Computed values

Lu3Al5VO14 (space group #150) by PBE+U → volume 11 Å³/atom
tetragonal Bi2Pd, under biaxial strain of +2.4% in the (001) plane, other dimensions fixed by DFT (PBEsol) → density of states within about 0.2 eV of the Fermi level 0.409 states/eV per atom, mean Fermi velocity 8.497 10⁵ m/s
Co5PdNi4 (space group P3m1), -1.5% biaxial strain in the (0001) plane by DFT (PBEsol) → density of states within about 0.2 eV of the Fermi level 1.018 states/eV per atom, spin polarisation near the Fermi level -68.11 %, largest spin moment on one atom 1.725 μB, energy relative to the unstrained cell 7.613 meV/atom, mean in-plane stress, positive in tension -7.343 GPa
Zr2PtCu (space group #123) by DFT (PBE) → volume 18 Å³/atom
Ga3PAsSb (space group #44), -1.2% uniaxial strain parallel to [001] by PBE+D3 → hole mass (harmonic mean over directions) 0.100 m_e
Ti4AlSi3 (space group #6), (010) plane strained biaxially by -0.8% by MACE-MPA-0 (machine-learned potential) → volume 15 Å³/atom
WAsBr (space group P-6m2) by DFT (PBEsol) → density of states within about 0.4 eV of the Fermi level 0.521 states/eV per atom
Pt3Bi2 (space group #164) by PW91 → calculated band gap 0.0 eV
MgZn5S3Se3 (space group #156) by r2SCAN meta-GGA → volume 22 Å³/atom
Hg2SSe (space group #156) by DFT (PBEsol) → formation energy -0.2 eV/atom
GeSi5C6 (space group #156) by HSE06@PBE → calculated smallest direct gap 4.142 eV
CoPtCuNi (space group #99), lattice fixed to that of CoPtPdNi by DFT (PBE) → mean distance to the nearest neighbour 2.620 Å, mean distance from the Cu site to its 12 nearest neighbours 2.639 Å
LiMg6GaO8 (space group P4/mmm) by HSE06 hybrid DFT → calculated band gap 4.4 eV
IrCuAl (space group #12) by PET-MAD-S 1.6 (machine-learned potential) → lowest optical phonon at the zone centre (negative if imaginary) 15.02 cm⁻¹
purple plague (gold dialuminide), +0.75% uniaxial strain parallel to [001] by PBEsol+SOC → density of states within about 0.2 eV of the Fermi level 0.295 states/eV per atom, mean Fermi velocity 10.32 10⁵ m/s
MgZn3Se4 (space group #156), (0001) plane strained biaxially by +4.5% by HSE06 hybrid DFT → calculated band gap 2.0 eV
SiCO4 (space group P4/nbm) by DFT (PBE) → formation energy -0.9 eV/atom
Mg2CdZn3O6 (space group Cm), -2.25% uniaxial strain along [001], other dimensions held by r2SCAN meta-GGA → static dielectric constant 8
RbSO2F (space group P21/m), -1% biaxial strain in the (001) plane by PBEsol+D3 → calculated band gap 3.7 eV
rhombohedral bismuth iron oxide, at 6 GPa by r2SCAN meta-GGA → net magnetic moment 0.0 μB/atom; vs experimental value: BiFeO3 (perovskite): saturation moment per atom = 0.01 μB (in a saturating field, 5 K, weak ferromagnetism of canted antiferromagnet, epitaxial film, SQUID magnetometry)
Li2TaNbO6 (space group #5), (001) plane strained biaxially by +1.5% by DFT (PBE) → longest distance from Ta to its first shell of neighbours 2.087 Å, strain normal to the (001) plane 0.947 %
InCrO3 (space group #33) by HSE03 → calculated band gap 2.7 eV
CaZnO2 (space group #160), R3m ordered phase, 38% dissimilar pairs by SevenNet-0 (machine-learned potential) → highest zone-centre vibration of the computed cell 512.7 cm⁻¹, energy relative to the R-3m order with 25% unlike pairs -2.467 meV/atom
tetragonal monostrontium ruthenate (space group #140), (001) plane strained biaxially by -1% by MACE-MPA-0 (machine-learned potential) → volume 12 Å³/atom; vs experimental value: unstrained SrRuO3 (Pnma): volume = 12.08 Å³/atom (diffraction)
ZrC (space group P63mc) by HSE06@PBE → calculated band gap 1.3 eV
HfTiC2 (space group #59) by PBEsol+D3(BJ) → formation energy -1.0 eV/atom
Bi2Te2Se, nanosheet, biaxial in-plane strain ε = +0.75% by DFT (PBEsol) → mean electron effective mass 0.09 m_e
θ-dinickel silicide by r2SCAN meta-GGA → formation energy -0.5 eV/atom; vs experimental value: Ni2Si (Pnma): formation enthalpy = -144 kJ/mol (298 K)
NbTiV2Si4 (space group #47), (010) plane strained biaxially by +2% by DFT (PBEsol) (remark: doubtful) → energy relative to the unstrained cell 10.35 meV/atom
FeBiSb (space group #14) by DFT (PBE) → largest spin moment on one atom 1.310 μB
SnPb2Se2Te (space group #71) by DFT (PBE) → formation energy -0.5 eV/atom
AlB5As6 (space group P-62m) by GFN1-xTB (tight binding) (remark: doubtful: it relaxed to a cell whose proportions differ from the given one's by over 8%) → lowest optical phonon at the zone centre (negative if imaginary) -262.9 cm⁻¹